orthorhombic ordered Ta₀.₅Nb₀.₅P (Pmm2), biaxially strained by -0.75% in the (010) plane by r2SCAN+rVV10+SOC => volume per atom 15.6 Å³ per atom
orthorhombic CsRbPdH₄ (Pmmm) by LC-ωPBE => volume per atom 22.8 Å³ per atom
RbLiGa2S4 (I-4), +2% biaxial strain in the (100) plane by PBEsol => volume per atom 23.8 Å³ per atom
orthorhombic Nb₂CN (Amm2) by HSE06 => volume per atom 11.6 Å³ per atom
Bi2O2Se (I4/mmm) by HSE06 => volume per atom 18.4 Å³ per atom [lab value: volume = 18.49 Å³/atom (diffraction)]
MgYZn2Ga (I-4m2) by LDA => volume per atom 18.1 Å³ per atom
trigonal CNb₂ (P-3m1) by HSE06 => volume per atom 13.9 Å³ per atom
CuHg2GaS4 (I-42m) by r2SCAN0+SOC => volume per atom 21.8 Å³ per atom
hexagonal Nb₄InC₂P (P-6m2) by HSE06 => volume per atom 14.6 Å³ per atom
Rb2Pd3Se4 (Fmmm) by AM05 => volume per atom 27.7 Å³ per atom
monoclinic ScInS₃ (P2₁/m) by LDA => volume per atom 23.6 Å³ per atom
wurtzite BeO (P63mc), +3.6% uniaxial strain along [1-100] by Tersoff (force field) => volume per atom 7.6 Å³ per atom [lab value: unstrained BeO (P63mc): volume = 6.90 Å³/atom (diffraction)]
orthorhombic PdSbAs (Pmn2₁), biaxially strained by -0.8% in the (001) plane by PBEsol => volume per atom 20.6 Å³ per atom
tetragonal La₂Mn₂O₃Te₂ (I4/mmm), biaxially strained by -1.6% in the (100) plane by r2SCAN => volume per atom 19.7 Å³ per atom
LaZnSi3 (I-4m2) by LDA => volume per atom 18.2 Å³ per atom
Pb3SiO8 (R-3) by r2SCAN => volume per atom 11.3 Å³ per atom